BaMn2Sb2 (I4/mmm) / PBE / maximum local magnetic moment: 3.70 Bohr magnetons / net magnetization: 0.00 T / energy change from FM to the most stable non-FM ordering: -286 meV per magnetic atom; vs expt.: ordered moment = 3.83 μB (for Mn, at 6 K, by neutron diffraction, on a single crystal)
CoSeS (P2_13) / PBE / shear modulus: 70 GPa / Young's modulus: 174 GPa
AuCu3-type ScIn3 (Pm-3m) / r2SCAN, harmonic / minimum optical phonon frequency at q = 0 (r2SCAN, imaginary given as negative): 89 cm^-1 / r2SCAN frequency of the highest-lying Γ phonon before the LO-TO correction: 191 cm^-1 / DFT (r2SCAN) frequency of the lowest-lying period-doubling lattice mode (imaginary taken as negative): 55 cm^-1 / most negative vibrational frequency with the r2SCAN meta-GGA (0 if all frequencies are real): 0 cm^-1 / highest phonon frequency calculated with r2SCAN: 197 cm^-1 / r²SCAN mean phonon frequency: 112 cm^-1
ZnP2O6 (I-42m) / PBE / net magnetic moment μ: 0.00 Bohr magnetons per atom
ZrCo4Al (F-43m) / r2SCAN / cell volume per atom: 13.0 Å³ per atom
Hf3Co4Si4 (Immm), non-spin-polarized / r2SCAN / D_calc: 9.78 g cm⁻³ / cohesive energy per atom: 5.88 eV per atom / density of states at the Fermi level: 0.696 per eV per atom
zincblende ZnSe (F-43m) / HSE06 / theoretical electronic band gap: 2.42 eV; vs expt.: band gap = 2.7 eV (bulk)
Sr2HgF6 (P-3m1) / r2SCAN / net magnetic moment μ: 0.00 Bohr magnetons per atom
NiO(OH) (Cm) / HSE06 / HSE06 band gap: 1.72 eV; vs expt.: NiO(OH) (phase not stated): optical gap = 1.75 eV (approximate, n-type, charged electrode material, optical absorption)
Pt4Sn6Bi3Sb3 (R3) / r2SCAN / compression modulus: 84 GPa
KCaCl3 (Pm-3m) / r2SCAN+rVV10 / net magnetic moment μ: 0.00 Bohr magnetons per atom
Rb2Ir2F13 (P-1) / r2SCAN / cell volume per atom: 16.6 Å³ per atom
KAu3Te2 (C2/m) / r2SCAN / cell volume per atom: 27.2 Å³ per atom
hexagonal GaTe (P63/mmc) / r2SCAN+rVV10 / D_calc: 5.38 g cm⁻³ / decomposition energy ΔE_d (compound minus competing phases): -83 meV per atom / cohesive energy per atom: 3.18 eV per atom; vs expt.: GaTe (monoclinic, C2/m): density = 5.44 g/cm³
Ag2CdSiS4 (Pmn21) / HSE06 / theoretical electronic band gap: 2.21 eV; vs expt.: band gap = 2.56 eV (powder, diffuse reflectance)
TiF2 (P-31m) / r2SCAN+U / cell volume per atom: 13.1 Å³ per atom; vs expt.: TiF2 (Fm-3m): volume = 11.42 Å³/atom (diffraction)